Simulation summary

crystal	symmetry	case	theory	calculated Eg (direct) [eV]	lab value
TiS2	-	sheet, on the lattice of TiSe2	HSEsol	1.208	-
c-BP	-	(001) plane strained biaxially by +2.4%, remaining dimensions unchanged	AM05	3.037	BP (F-43m): smallest direct gap 4.25 eV (film, photo- and electroreflectance)
tetragonal Hf₃GeO₈	P4̄m2	-	DFT (PBEsol)	1.196	-
rhombohedral InGaO₃	R3̄	-	DFT (LDA)	2.066	InGaO3 (β-Ga2O3 type, C2/m): band gap 3.3 eV (approximate)